First-principles data

WNb (P2_1/m) / DFT (PBEsol) / theoretical electronic band gap: 0.00 eV
CsFeInF6 (Imma) / PBE+U / mean atomic volume: 18.6 Å³ per atom
Sn3Ge (C2/c) / DFT (PBEsol) / mean atomic volume: 24.8 Å³ per atom
In5GaSe6, nanosheet, biaxial in-plane strain ε = +0.75% / SevenNet-0 (machine-learned potential) / E_strain: 0.730 meV atom⁻¹ / average in-plane stress (tensile positive): 0.442 N/m
Sr2TiHfO6 (I4/m) / MACE-MPA-0 (machine-learned potential) (remark: without LO-TO splitting) / highest Γ-point phonon frequency: 795 1/cm
PtHgSi (F-43m) / DFT (r2SCAN) / mean atomic volume: 19.5 Å³ per atom
Mo3Co3B (Fd-3m) / DFT (PBE) / mean atomic volume: 12.3 Å³ per atom
HfZrTi2O8 (Pmm2) / MACE-MPA-0 (machine-learned potential) / mean atomic volume: 13.2 Å³ per atom
4H-Ge (P63/mmc) / DFT (r2SCAN) / mean atomic volume: 22.9 Å³ per atom [lab value: Ge (Fd-3m): volume = 22.63 Å³/atom (298 K, diffraction)]
Tl2ZnTiS4 (C2/m) / DFT (PBE) (remark: doubtful) / conduction-band effective mass: 0.59 mₑ
Nd4IrNi6Si6 (Im-3m) / DFT (PBE) (remark: 4f levels left out) / theoretical k-mesh bandgap (can be wider than the actual bandgap, values under 0.1 eV given as 0): 0.00 eV
hexagonal WC, (0001) in-plane biaxial strain of -0.5% / DFT (r2SCAN) / mean atomic volume: 10.3 Å³ per atom [lab value: unstrained WC (P-6m2): volume = 10.38 Å³/atom (300 K, diffraction)]
Mg2ZnO3 (P6_3mc) / rigid-ion Morse (force field) / configurational energy relative to the ordered P3m1 structure containing 17% unlike pairs: -0.172 meV atom⁻¹
Li2VNbO6 (R3) / PBEsol0 / theoretical smallest valence-to-conduction band gap at the same k-point: 4.877 eV
Sr2Hf2SiCl5 (Immm), +1% biaxial strain in (010), no Poisson relaxation / DFT (PBEsol) / E_strain: 0.830 meV atom⁻¹ / average in-plane stress (tensile positive): 0.984 GPa
Al3BN4 (Pm) / PET-OMat-S+D3(BJ) (machine-learned potential) / mean atomic volume: 9.2 Å³ per atom
Mo7RuN8 (P-3m1), -1.5% biaxial strain in the (0001) plane / revPBE / near-Fermi-level density of states (DOS, window half-width ≈ 0.4 eV): 0.464 states/eV per atom
Li2NbBiO6 (R-3), +2.25% biaxial strain in the (0001) plane, other dimensions held / HSE06@PBE / theoretical electronic band gap: 2.42 eV
scheelite-type AgTcO4 (I4_1/a), uniaxial strain ε = +2% along [001] / DFT (PBE) / E_strain: 0.139 meV atom⁻¹ / applied uniaxial stress (σ > 0 for tension): 0.153 GPa
Cd2SSe (R-3m) / vdW-DF-cx / theoretical electronic band gap: 0.00 eV
beta-Si3N4 (P63/m), +1% biaxial strain in the (0001) plane / HSE06@PBE / theoretical electronic band gap: 5.92 eV [lab value: unstrained Si3N4 (amorphous): band gap = 5.0 eV (stoichiometric)]
ScCu3In2O6 (C2/m) / PBEsol+U (remark: doubtful) / harmonic mean of the directional hole effective masses: 2.774 mₑ
Ta3Ge4Si2 (C2), [010], [001] shear strain component = +0.75% / rev-vdW-DF2 / near-Fermi-level density of states (DOS, window half-width ≈ 0.2 eV): 0.394 states/eV per atom / E_strain: 0.305 meV atom⁻¹ / shear stress τ: 0.815 GPa
MnCo7 (P4/mmm), -2.4% biaxial strain in the (001) plane / DFT (PBEsol) / near-Fermi-level density of states (DOS, window half-width ≈ 0.2 eV): 1.469 states/eV per atom / spin polarisation in the vicinity of the Fermi level: -12.60 % / largest single-site spin moment (m_max): 1.682 μ_B / average in-plane stress (tensile positive): -8.121 GPa